Simulation summary

| crystal | symmetry | case | method | remark | result | observed |
|---|---|---|---|---|---|---|
| Mo₃O₅Se₄ | Amm2, orthorhombic | - | DFT (r2SCAN) | doubtful: it includes the strain energy of another functional's geometry | formation energy from the elements -1.15 eV atom⁻¹ | - |
| intermetallic CoAl₂ | P-3m1, trigonal | - | DFT-PBE | - | average volume per atom 13.7 Å3/atom | - |
| GeSi₂N₄ | P2₁/m, monoclinic | under biaxial strain of +1.6% in the (001) plane, other dimensions fixed | PET-OMAD-S+D3(BJ) (machine-learned potential) | - | energy relative to the unstrained structure 8.759 meV/atom; ⟨σ∥⟩ (tension positive) 7.759 GPa | - |
| SiGe₃ | P3m1, trigonal | - | revPBE+D3(BJ) | - | calculated smallest direct gap 0.312 eV | - |
| tungsten oxide WO₃ | Pm-3m, cubic | - | DFT-PBEsol | without LO-TO splitting | ω_max(Γ) 581 cm⁻¹ | - |
| sodium bismuth oxide NaBiO₃ | R3c, rhombohedral | - | MACE-MPA-0 (machine-learned potential) | - | lowest zone-center optical phonon frequency (negative if imaginary) 112.5 cm⁻¹ | - |
| Cd₂SeTe | Ima2, orthorhombic | - | bond-order (force field) | - | average volume per atom 30.6 Å3/atom | - |
| InAlB₂Sb₄ | Cm, monoclinic | (001) in-plane biaxial strain of -3% | DFT-PBE | - | mean density of states in a window of roughly ±0.2 eV centred on EF 0.145 states/eV per atom | - |
| InBPAs | R3m | - | PET-OMat-S (machine-learned potential) | - | G_VRH 41.94 GPa; Hill-averaged Young's modulus 105.6 GPa; single-crystal elastic constant C11 114.7 GPa; single-crystal elastic constant C12 37.72 GPa; single-crystal elastic constant C13 46.84 GPa; single-crystal elastic constant C33 186.4 GPa | - |
| cadmium zinc oxide CdZn₃O₄ | Cm, monoclinic | (100) in-plane biaxial strain of +2% | PBE+D3 | - | electron effective mass m* 0.09 m₀ | - |
| SiGe | P6₃/mmc, hexagonal | - | DFT (r2SCAN) | doubtful: it includes the strain energy of another functional's geometry | formation energy from the elements 0.47 eV atom⁻¹ | - |
| zirconium nickel antimonide Zr₃Ni₃Sb₄ | I-43d, cubic | - | PET-OMAD-S (machine-learned potential) | - | lowest zone-center optical phonon frequency (negative if imaginary) 78.06 cm⁻¹ | - |
| intermetallic PtIn₂ | I4/mcm, tetragonal | - | PET-OMat-S (machine-learned potential) | - | G_VRH 24.71 GPa; Hill-averaged Young's modulus 67.92 GPa; single-crystal elastic constant C11 124.0 GPa; single-crystal elastic constant C12 72.98 GPa; single-crystal elastic constant C13 65.34 GPa; single-crystal elastic constant C33 156.3 GPa | - |
| cadmium zinc chloride Cd₂ZnCl₆ | C2/m, monoclinic | - | PET-OMat-S+D3(BJ) (machine-learned potential) | - | formation energy from the elements -1.34 eV atom⁻¹ | - |
| MgZnO2 | Pmn21 | - | DFT-PBE | - | cell parameter a 3.294 Å; cell parameter along the b axis 5.558 Å; cell parameter along the c axis 5.603 Å; mass density 3.939 g/cm³; average nearest-neighbor distance 1.970 Å; shortest distance between zinc and a neighbouring atom 1.972 Å | - |
| nickel platinum silicide Ni₄Pt₂Si₃ | Amm2, orthorhombic | +0.5% [010] uniaxial strain | DFT-PBE | - | calculated VBM–CBM gap 0.00 eV | - |
| niobium oxide NbO₂ | Pa-3, cubic | - | SevenNet-l3i5 (machine-learned potential) | - | formation energy from the elements -2.24 eV atom⁻¹ | NbO2 (I41/a): formation enthalpy = -796.2 kJ/mol (298 K) |
| titanium cobalt silicide TiCoSi | P-62m, hexagonal | (0001) in-plane biaxial strain of +0.5% | DFT-PBE | - | lowest zone-center optical phonon frequency (negative if imaginary) 95.07 cm⁻¹ | - |
| PbFI | - | freestanding sheet | vdW-DF-cx | - | calculated smallest direct gap 2.674 eV | - |
| As₂Te₃ | C2/m, monoclinic | - | PBE+D4 | - | average volume per atom 27.9 Å3/atom | volume = 28.47 Å³/atom (diffraction) |
| yttrium scandium indium nitride Y₆ScInN₈ | C2/m, monoclinic | (001) in-plane biaxial strain of +1% | DFT-PBEsol | - | electron effective mass m* 0.28 m₀ | - |
| Nb₂V₂CN₃ | Imm2, orthorhombic | +3% [001] uniaxial strain | LDA+SOC | - | mean density of states in a window of roughly ±0.2 eV centred on EF 0.511 states/eV per atom | - |
| intermetallic PtHgPb | Imma, orthorhombic | - | SCAN | - | mean density of states in a window of roughly ±0.2 eV centred on EF 0.381 states/eV per atom | - |
| WMoSTe₃ | Imm2, orthorhombic | (010) in-plane biaxial strain of -1% | DFT-PBEsol | - | calculated VBM–CBM gap 0.41 eV | - |
| magnesium zinc tungsten oxide MgZnW₂O₈ | P2, monoclinic | (001) in-plane biaxial strain of -2% | DFT-PBE | - | energy relative to the unstrained structure 7.223 meV/atom; ⟨σ∥⟩ (tension positive) -5.009 GPa | - |
| fluorite-type CoSi₂ | Fm-3m, cubic | under biaxial strain of -4.5% in the (001) plane, other dimensions fixed | PET-OMat-S (machine-learned potential) | - | lowest zone-center optical phonon frequency (negative if imaginary) 340.7 cm⁻¹ | - |
| indium gallium sulfide InGaS₂ | - | freestanding sheet | DFT-PBEsol | doubtful | VBM depth below vacuum 6.55 eV | - |
| vacancy-ordered double perovskite Cs₂SnCl₆ | - | (110) in-plane biaxial strain of -3% | DFT-PBE | - | electron effective mass m* 0.64 m₀ | - |
| Cr₂SbO₅ | I4₁/amd, tetragonal | - | PBE+U | - | formation energy from the elements -1.91 eV atom⁻¹ | - |
| Li2PdI6 | I4/mmm | - | DFT-PBE | - | cell parameter a 8.641 Å; cell parameter along the c axis 8.803 Å; mass density 4.455 g/cm³; average nearest-neighbor distance 2.972 Å; shortest I nearest-neighbour distance 2.671 Å | - |
| Sn3Sb4 | P63/m | - | DFT-PBE | - | lowest zone-center optical phonon frequency (negative if imaginary) -43.61 cm⁻¹ | - |
| magnesium beryllium phosphide MgBe₂P₂ | P-3m1, trigonal | - | SCAN | - | lowest zone-center optical phonon frequency (negative if imaginary) 206.9 cm⁻¹ | - |